DFT (LDA) predicts that trigonal InPbCrF6 (P3, trigonal) has a volume of 13.7 Å³/atom.
DFT-r2SCAN gives cubic MgPtCuPb (F-43m, cubic) a volume of 17.7 Å³/atom.
DFT-r2SCAN predicts that tetragonal Sc2Y (I4/mmm, tetragonal) has a volume of 27.6 Å³/atom.
DFT-PBEsol predicts that monoclinic CGe2Pb3Si2 (Cm, monoclinic) has a volume of 24.4 Å³/atom.
optB88-vdW predicts that trigonal CaLaPt2As2 (P-3m1, trigonal) has a volume of 22.5 Å³/atom.
DFT-PBEsol gives rhombohedral CdPbF6 (R-3, rhombohedral) (+3% (0001) biaxial strain) a volume of 16.9 Å³/atom.
DFT-PBEsol predicts that rhombohedral La2CCl (R-3m, rhombohedral) has a volume of 22.7 Å³/atom. Measurements on La2CCl (R-3m) find a volume of 23.54 Å³/atom (diffraction).
EAM (force field) gives orthorhombic Ta3MoCo2 (Fmm2, orthorhombic) a volume of 15.2 Å³/atom.
DFT-r2SCAN gives NbP2 (Immm) a volume of 16.3 Å³/atom.
PET-MAD-S 1.6 (machine-learned potential) gives Ra2SeF2 (I4/mmm) a volume of 27.7 Å³/atom.
DFT-PBEsol predicts that rhombohedral AgCNS (R3m, rhombohedral) has a volume of 21.7 Å³/atom. In experiments on AgCNS (C2/c), the volume is 17.71 Å³/atom (diffraction).
r2SCAN+rVV10 predicts that orthorhombic LaCo3Pd2 (Cmmm, orthorhombic) has a volume of 16.1 Å³/atom.
DFT-PBEsol predicts that rhombohedral Ir3Au (R-3m, rhombohedral) has a volume of 14.7 Å³/atom.
PET-OMat-S (machine-learned potential) gives rhombohedral VRuF6 (R-3, rhombohedral) a volume of 13.5 Å³/atom.
DFT-PBEsol predicts that Cu3As (Pm-3m) has a volume of 23.0 Å³/atom. In experiments on Cu3As (P-3c1), the volume is 13.48 Å³/atom (diffraction).
r2SCAN-L predicts that tetragonal ordered GaAs0.25Sb0.75 (I-42m, tetragonal) has a volume of 27.2 Å³/atom.
DFT-HSE06 gives eta-AuSn4 (Ccce, orthorhombic) (under uniaxial strain of +1.5% in the [100] direction) a volume of 25.5 Å³/atom. Measurements on unstrained AuSn4 (Aea2) find a volume of 24.84 Å³/atom (diffraction).
PET-OMAD-S (machine-learned potential) predicts that monoclinic Ti2V3C4 (C2/m, monoclinic) (at a pressure of 8 GPa) has a volume of 9.7 Å³/atom.
Stillinger-Weber (force field) gives tetragonal CdHg2ZnTe4 (P-4m2, tetragonal) (-1% (110) biaxial strain) a volume of 32.1 Å³/atom.
DFT-r2SCAN gives monoclinic Hg6S2Te3Se (Cm, monoclinic) a volume of 31.2 Å³/atom.
DFT-r2SCAN predicts that trigonal BeCd2Hg3Te6 (P3m1, trigonal) has a volume of 33.2 Å³/atom.
WC predicts that rhombohedral Ta2Mn3Si (R-3m, rhombohedral) has a volume of 13.1 Å³/atom.
DFT-PBEsol predicts that HfPd6Zn (P4/mmm) (+0.75% biaxial strain in the (001) plane) has a volume of 14.9 Å³/atom.
DFT-PBEsol predicts that orthorhombic ordered Sc0.25Al0.75N (Amm2, orthorhombic) (at a pressure of 10 GPa) has a volume of 10.9 Å³/atom.
PET-OMAD-S+D3(BJ) (machine-learned potential) predicts that rhombohedral MgLa2SnO6 (R-3, rhombohedral) (under uniaxial strain of +2.4% in the [0001] direction) has a volume of 13.0 Å³/atom.
r2SCAN+rVV10 gives monoclinic In2Ga4AsP3Bi2 (C2, monoclinic) a volume of 25.7 Å³/atom.
DFT-r2SCAN gives tetragonal Mg4LaCd (P4/mmm, tetragonal) a volume of 24.7 Å³/atom.
DFT-PBEsol gives orthorhombic Sr2OIBr (Ima2, orthorhombic) a volume of 28.8 Å³/atom.
DFT (LDA) predicts that Cs2RbCl3 (P-3m1) has a volume of 36.1 Å³/atom.
LAK predicts that monoclinic ordered Sn0.5Ge0.25Si0.25 (C2, monoclinic) (under uniaxial strain of +1.2% in the [100] direction) has a volume of 29.4 Å³/atom.
PET-MAD-S 1.6+D3(BJ) (machine-learned potential) predicts that rhombohedral PdPbF6 (R-3, rhombohedral) has a volume of 15.0 Å³/atom.
PET-MAD-S 1.6 (machine-learned potential) gives LaGa6 (P4/mmm) a volume of 20.4 Å³/atom.